First-principles data

When rock-salt PbSe (Fm-3m) is calculated with DFT (PBE), the unit-cell parameter a is 6.218 angstrom, the mass density is 7.908 g/cc, the mean nearest-neighbour (NN) spacing is 3.109 angstrom and the mean interatomic distance between selenium and its 6 nearest neighbouring atoms is 3.109 angstrom. Experiment gives PbSe (Fm-3m) a = 6.14 Å (cubic) and a density of 8.26 g/cm³ (rock salt).

When an Al atom occupying a Sn lattice site in tin tungsten oxide (SnWO5) (Pmc2_1) (sublattice concentration 1/4) is calculated with DFT (PBEsol), the unit-cell parameter a is 3.754 angstrom, the b is 7.759 angstrom, the unit-cell edge length c is 6.236 angstrom, the mean dopant-site bond length (CN = 6) is 1.932 angstrom and the ΔV/V (per-atom volumes) is -1.532 %.

We ran DFT (r2SCAN) on manganese zinc selenide (MnZn4Se5) (Cm) and found that its unit-cell parameter a is 6.987 angstrom, its b is 4.034 angstrom and its unit-cell edge length c is 16.70 angstrom.

We ran DFT (PBEsol) on Hf substituting for Zr in Zr2AlN (P63/mmc) (25% Hf) and found that its unit-cell parameter a is 3.207 angstrom, its unit-cell edge length c is 14.30 angstrom, its mean dopant-site bond length (CN = 3) is 2.209 angstrom and its ΔV/V (per-atom volumes) is -1.136 %.

When a Zn atom occupying an Al lattice site in NaCl-type AlAs (dopant: Zn, 12.5%) is calculated with DFT (PBEsol), the unit-cell parameter a is 5.250 angstrom, the mean dopant-site bond length (CN = 6) is 2.632 angstrom and the ΔV/V (per-atom volumes) is -0.143 %.

When PdAuCu2Sn2 intermetallic (I4mm) is calculated with DFT (PBE), the unit-cell parameter a is 4.006 angstrom, the unit-cell edge length c is 13.41 angstrom, the mass density is 10.31 g/cc, the mean nearest-neighbour (NN) spacing is 2.696 angstrom and the shortest interatomic distance is 2.650 angstrom.

We ran DFT (PBE) on 3C-GaP and found that its unit-cell parameter a is 5.506 angstrom, its mass density is 4.007 g/cc, its mean nearest-neighbour (NN) spacing is 2.384 angstrom and its mean interatomic distance between phosphorus and its 4 nearest neighbouring atoms is 2.384 angstrom. In the lab, it shows a = 5.451 Å (powder X-ray diffraction) and a density of 4.13 g/cm³ (zincblende, 300 K).

When zinc blende CdSe is calculated with DFT (PBE), the unit-cell parameter a is 6.184 angstrom, the mass density is 5.375 g/cc, the mean nearest-neighbour (NN) spacing is 2.678 angstrom and the shortest interatomic distance is 2.678 angstrom. Experimentally, it has a = 6.05 Å (β (cubic)) and a density of 5.66 g/cm³ (zinc blende).

We ran DFT (PBE) on a P atom occupying an O lattice site in SrHfCO (R3m) (sublattice concentration 1/7) and found that its unit-cell parameter a is 3.468 angstrom, its unit-cell edge length c is 18.13 angstrom, its mean dopant-site bond length (CN = 6) is 2.667 angstrom and its ΔV/V (per-atom volumes) is 3.788 %.

When a Pt atom occupying a Ni lattice site (site 2 of 4) in MnFe2Ni9 intermetallic (P2/m) (sublattice concentration 1/18) is calculated with DFT (PBE), the unit-cell parameter a is 5.061 angstrom, the b is 3.578 angstrom, the unit-cell edge length c is 8.001 angstrom, the mean dopant-site bond length (CN = 12) is 2.578 angstrom and the ΔV/V (per-atom volumes) is 2.168 %.

We ran DFT (PBEsol) on a P atom occupying an O lattice site (next to 2 Ge and 1 Sn) in GeSnO4 (Cmmm) (sublattice concentration 1/16) and found that its unit-cell parameter a is 6.496 angstrom, its b is 6.819 angstrom, its unit-cell edge length c is 3.124 angstrom, its mean dopant-site bond length (CN = 3) is 2.300 angstrom and its ΔV/V (per-atom volumes) is 6.824 %.

When a Br atom occupying a Cl lattice site (site 2 of 2) in Mg4AsCl5 (P31m) (sublattice concentration 1/15) is calculated with DFT (PBEsol), the unit-cell parameter a is 7.534 angstrom, the unit-cell edge length c is 5.137 angstrom, the mean dopant-site bond length (CN = 3) is 2.603 angstrom and the ΔV/V (per-atom volumes) is 1.449 %.

We ran DFT (PBEsol) on Sb substituting for Sn in IrSn2 (Fm-3m) (25% Sb) and found that its unit-cell parameter a is 6.348 angstrom, its mean dopant-site bond length (CN = 4) is 2.738 angstrom and its ΔV/V (per-atom volumes) is 0.493 %.

We ran r2SCAN+rVV10 on SnBiSbTe4 (C2/m) and found that its unit-cell parameter a is 7.572 angstrom, its b is 4.372 angstrom, its unit-cell edge length c is 28.32 angstrom, its mass density is 6.825 g/cc, its mean nearest-neighbour (NN) spacing is 3.075 angstrom and its angle between the a and c axes of the conventional cell is 95.03 °.

We ran DFT (r2SCAN) on cadmium zinc sulfide (Cd2ZnS3) (Imm2) and found that its unit-cell parameter a is 4.013 angstrom, its b is 12.12 angstrom and its unit-cell edge length c is 5.745 angstrom.

We ran DFT (r2SCAN) on a Zn atom occupying a Pt lattice site in Ru3Pt intermetallic (Pmm2) (dopant: Zn, 12.5%) and found that its unit-cell parameter a is 2.736 angstrom, its b is 4.319 angstrom, its unit-cell edge length c is 4.715 angstrom, its mean dopant-site bond length (CN = 12) is 2.692 angstrom and its ΔV/V (per-atom volumes) is -0.340 %.

We ran DFT (r2SCAN) on indium aluminum nitride (InAl5N6) (P3m1) and found that its unit-cell parameter a is 3.169 angstrom and its unit-cell edge length c is 15.45 angstrom.

When a W atom occupying a Ta lattice site in tantalum niobium nitride (TaNbN2) (P-6m2) (sublattice concentration 1/8) is calculated with DFT (PBE), the unit-cell parameter a is 2.952 angstrom, the unit-cell edge length c is 11.55 angstrom, the mean dopant-site bond length (CN = 6) is 2.211 angstrom and the ΔV/V (per-atom volumes) is -0.426 %.

When a Cl atom occupying a Se lattice site (next to 3 Cd and 1 Zn) in cadmium zinc selenide (CdZn2Se3) (P3m1) (sublattice concentration 1/12) is calculated with DFT (LDA), the unit-cell parameter a is 4.029 angstrom, the unit-cell edge length c is 10.11 angstrom, the mean dopant-site bond length (CN = 4) is 2.616 angstrom and the ΔV/V (per-atom volumes) is 0.867 %.

We ran DFT (PBE) on In4AlP2As3 (R3m) and found that its unit-cell parameter a is 4.241 angstrom, its unit-cell edge length c is 52.12 angstrom, its mass density is 4.744 g/cc, its mean nearest-neighbour (NN) spacing is 2.572 angstrom and its shortest interatomic distance is 2.474 angstrom.

When tungsten molybdenum nitride (WMo3N4) (P-3m1) is calculated with DFT (r2SCAN), the unit-cell parameter a is 2.846 angstrom and the unit-cell edge length c is 11.47 angstrom.

When a Ga atom occupying a Si lattice site (site 3 of 4) in SnSi4C5 (P3m1) (sublattice concentration 1/12) is calculated with DFT (PBEsol), the unit-cell parameter a is 3.180 angstrom, the unit-cell edge length c is 13.15 angstrom, the mean dopant-site bond length (CN = 4) is 2.042 angstrom and the ΔV/V (per-atom volumes) is 0.964 %.

When a slab cut parallel to the (110) plane of iron nitride (FeN) (thickness ≈ 9 Å) is calculated with DFT (PBE), the unit-cell parameter a is 2.994 angstrom, the b is 4.234 angstrom, the mean nearest-neighbour (NN) spacing is 1.796 angstrom and the thickness t measured between outermost atomic centres is 7.602 angstrom.

When a La atom occupying a Sr lattice site in barium strontium oxide (BaSrO2) (C2/m) (-3.6% (11-20) biaxial strain ({110} of the parent cubic lattice), 25% La-doped) is calculated with DFT (PBEsol), the unit-cell parameter a is 6.278 angstrom, the b is 3.819 angstrom, the unit-cell edge length c is 6.308 angstrom, the mean dopant-site bond length (CN = 6) is 2.476 angstrom and the ΔV/V (per-atom volumes) is -0.875 %.

When TaMoS2Se2 (P3m1) is calculated with PBE+D3(BJ), the unit-cell parameter a is 3.289 angstrom and the unit-cell edge length c is 12.31 angstrom.

We ran DFT (PBEsol) on an O atom occupying a N lattice site (site 3 of 3) in GaAl5N3P3 (Cm) (sublattice concentration 1/9) and found that its unit-cell parameter a is 12.54 angstrom, its b is 3.489 angstrom, its unit-cell edge length c is 8.533 angstrom, its mean dopant-site bond length (CN = 4) is 2.037 angstrom and its ΔV/V (per-atom volumes) is 0.518 %.

When a Hf atom occupying a Ba lattice site in barium magnesium zinc silicide (BaMg2Zn2Si3) (P-4m2) (sublattice concentration 1/4) is calculated with DFT (PBEsol), the unit-cell parameter a is 4.369 angstrom, the unit-cell edge length c is 8.158 angstrom, the mean dopant-site bond length (CN = 16) is 3.270 angstrom and the ΔV/V (per-atom volumes) is -3.736 %.

We ran DFT (PBEsol) on TiPt8 (I4/mmm) and found that its unit-cell parameter a is 8.296 angstrom and its unit-cell edge length c is 3.892 angstrom. In the lab, it shows a = 8.312, c = 3.897 Å (diffraction).

We ran r2SCAN+D3(BJ) on Pt4S2Se3Te3 (P3m1) and found that its unit-cell parameter a is 3.805 angstrom and its unit-cell edge length c is 20.77 angstrom.

We ran DFT (PBE) on vanadium tantalum carbide (VTaC2) (R-3m) and found that its unit-cell parameter a is 3.080 angstrom, its unit-cell edge length c is 14.90 angstrom, its mass density is 10.41 g/cc, its mean nearest-neighbour (NN) spacing is 2.153 angstrom and its shortest interatomic distance is 2.136 angstrom.

We ran DFT (r2SCAN) on ZnSnAsP (Cc) and found that its unit-cell parameter a is 8.141 angstrom, its b is 8.143 angstrom, its unit-cell edge length c is 7.058 angstrom, its mass density is 5.038 g/cc, its mean nearest-neighbour (NN) spacing is 2.436 angstrom and its angle between the a and c axes of the conventional cell is 125.2 °.

When InGaSb2 (P1) is calculated with DFT (r2SCAN), the unit-cell parameter a is 6.330 angstrom, the b is 7.751 angstrom and the unit-cell edge length c is 8.990 angstrom.